Heusler FeCo2Ge (space group Fm-3m)
functional: LDA
density of electronic states g(E) within roughly 0.4 eV on either side of the Fermi level: 1.270 states/eV per atom
spin polarization near the Fermi level: -65.63 %
largest local spin magnetic moment μ_spin: 2.581 μ_B

SrCa2Al, slab model of the (110) surface, approximately 8 Å thick, indexed in the ordered unit cell, with La on the outermost Ca sites
functional: PBEsol
density of electronic states g(E) within roughly 0.2 eV on either side of the Fermi level: 1.288 states/eV per atom

tetragonal MoO2, (101) surface, d_slab = 5.2 Å
functional: LDA
remark: doubtful: it includes the strain energy of another functional's geometry
γ_surf: 0.8 J/m2

Nb3Mo2Ru (space group Cmmm)
functional: HISS
density of electronic states g(E) within roughly 0.4 eV on either side of the Fermi level: 0.423 states/eV per atom

triclinic ReWCr10 (space group P-1)
functional: rev-vdW-DF2
density of electronic states g(E) within roughly 0.4 eV on either side of the Fermi level: 0.905 states/eV per atom

tetragonal ZrNbMn2 (space group P4/mmm), (110) surface, d_slab = 6.5 Å
functional: r2SCAN
remark: doubtful
vacuum work function: 4.2 eV

Li5Y3 (space group Amm2)
functional: HSE03
remark: doubtful: the cell and its end members may not have kept one structure
mixing energy relative to Li and Y in the P63/mmc structure: 169.4 meV/atom

Nb4Mo (space group I4/m), (100) surface, 10.9 Å film
functional: r2SCAN
density of electronic states g(E) within roughly 0.2 eV on either side of the Fermi level: 1.029 states/eV per atom

Ge3Si (space group R-3), As substituting for Si, 1 in 16
functional: HSE06
substitutional energy: 0.1 eV

tetragonal AgAlGeSe4 (space group I-4), Br at the Se position, 1-in-20 replacement
functional: PBEsol
M_tot per cell: 1 μ_B
largest local spin magnetic moment μ_spin: 0.199 μ_B

cubic Sr2AgBi (space group Fm-3m), (110) surface, d_slab = 5.6 Å
functional: HSE12s
IP: 2.9 eV

orthorhombic V5Cr (space group Cmmm)
functional: HSE06
density of electronic states g(E) within roughly 0.4 eV on either side of the Fermi level: 0.962 states/eV per atom

rhombohedral YRuCo2Ga4 (space group R-3m), (10-10) surface, d_slab = 3.5 Å
functional: HSE12s
density of electronic states g(E) within roughly 0.2 eV on either side of the Fermi level: 0.440 states/eV per atom
spin polarization near the Fermi level: 3.88 %
largest local spin magnetic moment μ_spin: 2.036 μ_B

rhombohedral MnC2O6 (space group R-3), 2D sheet, 2-layer slab
functional: LDA
CBM depth below vacuum: 6.5 eV

K3NiO2 (space group P42/mnm), (100) surface, 6.0 Å film
functional: r2SCAN+rVV10
γ_surf: 0.6 J/m2

orthorhombic YScGe2 (space group Pmc21), neutral antisite Sc on the Y sublattice, relative to the pure elements, supercell of 32 atoms
functional: PET-OMat-S (machine-learned potential)
defect formation enthalpy ΔH_f: 0.1 eV

tetragonal Cd4FeOSe4 (space group I-4)
functional: HSE06
net spin moment: 0.4 μ_B/atom

cubic Sr2HfAlO6 (space group Fm-3m), Zr at the Sr position, 1-in-8 replacement
functional: PBEsol
substitutional energy: -3.5 eV

tetragonal RhSn2 (space group I4/mcm), Re at the Sn position, 1-in-16 replacement
functional: PBEsol
substitutional energy: 3.2 eV

rhombohedral Ti4Ru (space group R-3m), (10-10) surface, d_slab = 6.4 Å
functional: HSE06
computed bandgap energy: 0.0 eV

monoclinic HfVO4 (space group P2/c), (010) surface, d_slab = 5.1 Å
functional: MACE-MPA-0 (machine-learned potential)
γ_surf: 0.5 J/m2

chalcopyrite MgSiP2 (space group I-42d), Be substituting for Mg, 1 in 10
functional: TPSSh
computed max. energy gap near E_F: 1.937 eV
computed HOMO-LUMO energy gap ΔE_HL: 1.937 eV
expt.: undoped MgSiP2 (I-42d): band gap 2.2 eV

Ru2CuAl3 (space group P4/nmm), (100) surface, 8.5 Å film
functional: v2-sregTM
vacuum work function: 4.9 eV

hexagonal Hf2Zr7 (space group P-62m), (10-10) surface, d_slab = 14.9 Å
functional: WC
vacuum work function: 3.6 eV